Simulation summary

As measured, unstrained CuGaS2 (chalcopyrite, I-42d) has a band gap of 2.5 eV (298 K, direct). According to GW (G0W0@HSE06), chalcopyrite CuGaS₂ (biaxially strained by -0.75% in the (001) plane) has a computed minimum direct band gap of 2.137 eV.

Experiment gives Ga0.25Al0.75N (alloy, P63mc) a band gap of 5.2 eV (film, doped, 295 K, photoluminescence). At the HSE06 hybrid DFT level, ordered Ga₀.₂₅Al₀.₇₅N in No. 215 (biaxially strained by +1.5% in the (001) plane) shows a computed minimum direct band gap of 4.460 eV.

In the lab, ZnTe (F-43m) shows a band gap of 2.39 eV (2 K). According to HSE06 hybrid DFT, ZnTe in No. 136 has a computed minimum direct band gap of 2.338 eV.

According to HSE06 hybrid DFT, CaSnF₆ in No. 149 has a computed minimum direct band gap of 8.072 eV.

In the lab, unstrained ZnO (P63mc) shows a band gap of 3.37 eV (300 K). At the AM05 level, rock-salt ZnO in Fm-3m (+0.5% uniaxial strain along [001]) shows a computed minimum direct band gap of 2.269 eV.

At the BLYP+SOC level, PbO₂ in No. 58 (external pressure of 4.5 GPa) shows a computed minimum direct band gap of 0.399 eV.

According to SCAN0, AlSbO₄ in No. 63 has a computed minimum direct band gap of 4.311 eV.

In experiments on SnS (orthorhombic, Pnma) at ambient pressure, the smallest direct gap is 1.3 eV (bulk). According to PBE0-1/3, alpha-SnS in No. 62 (external pressure of 4.5 GPa) has a computed minimum direct band gap of 2.125 eV.

According to DFT (PBEsol), CaAl₂C₂ in No. 164 (biaxially strained by -3.6% in the (0001) plane) has a computed minimum direct band gap of 1.854 eV.

According to SCAN0, tetragonal SrWO₄ (-0.8% strain applied along the [110] axis) has a computed minimum direct band gap of 7.100 eV.

At the HISS level, Ag₂CdSnSe₄ in No. 121 shows a computed minimum direct band gap of 1.072 eV.

As measured, Cu2ZnI4 (I-42m) has a band gap of 3.1 eV (film, optical absorption). At the r2SCAN meta-GGA level, Cu₂ZnI₄ in No. 121 (+2% strain applied along the [100] axis) shows a computed minimum direct band gap of 2.123 eV.

According to HSE06 hybrid DFT, Sn2Pb3Se2Te3 in R3m (-2.4% uniaxial strain along [1-100], other dimensions held) has a computed minimum direct band gap of 0.523 eV.

According to PBE0, AlB₄N₃P₂ in No. 44 has a computed minimum direct band gap of 2.484 eV.

According to r2SCANh, ordered GaSe₀.₅S₀.₅ in No. 156 (+1.5% [1-100] uniaxial strain, lateral dimensions fixed) has a computed minimum direct band gap of 2.177 eV.

Experimentally, In0.5Al0.5P (alloy, F-43m) has a smallest direct gap of 2.61 eV (film, 6e+17 carriers per cm³, p-type cladding layer in laser structure, photoreflectance). According to DFT-LDA, ordered In₀.₅Al₀.₅P in No. 156 (-1.5% strain applied along the [0001] axis) has a computed minimum direct band gap of 1.543 eV.